(010)-oriented marcasite-type NiAs2 surface, film 8.6 angstroms in thickness by r2SCAN meta-GGA (remark: doubtful: it includes the strain energy of another functional's geometry) → surface energy 1.04 J/m²
(11-20)-oriented ordered In0.25Ga0.25Al0.5P surface (P3m1, no. 156), film 9.8 angstroms in thickness by GGA-PBE → E_vac − E_VBM 5.41 eV
Ge3Si2C (P3m1, no. 156) by GGA-PBEsol → N(E) within ~0.2 eV of EF 0.084 states/eV per atom
Ge by GFN1-xTB (tight binding) → volume 24.4 Å³/atom [experiment: volume 22.64 Å³/atom (298 K, diffraction)]
Hf3NbTi4Si8 (Pmm2, no. 25) by PET-OMat-S (machine-learned potential) → ΔEf -0.46 eV atom⁻¹
(110)-oriented cubic BP surface, film 16.1 angstroms in thickness by r2SCAN+rVV10 → surface energy 2.33 J/m²
YFe2Si2 (I4/mmm), (100) surface, 5.9 Å film by GGA-PBEsol (remark: doubtful) → electron work function 4.36 eV
ordered Hf0.5Zr0.25Ti0.25O2 (P1, no. 1) by HSE03 (remark: doubtful: it includes the strain energy of another functional's geometry) → enthalpy of mixing ΔH_mix from the Pc end members HfZrO4 and HfTiO4 12.26 meV/atom
ordered YSc0.5In1.5N3 (Pm, no. 6) by PET-MAD-S 1.6 (machine-learned potential) → arithmetic mean of the Voigt and Reuss shear moduli 59.82 GPa, Hill-averaged Young's modulus 157.1 GPa, highest phonon frequency at q = 0 for the cell used in the calculation 573.5 cm-1, enthalpy of mixing ΔH_mix from the Cmcm end members YSc2N3 and YIn2N3 2.105 meV/atom
IrSn2 (Fm-3m, no. 225) by MACE-MPA-0 (machine-learned potential) → ΔEf -0.29 eV atom⁻¹
ordered Ba0.5Sr0.5HfO3 (P4/mmm, no. 123) by SevenNet-0 (machine-learned potential) → ΔEf -3.41 eV atom⁻¹
GeSb2Se2Te2 (R3m, no. 160), isolated sheet, 1-layer-thick film by vdW-DF-cx → cleaving energy 0.39 J/m²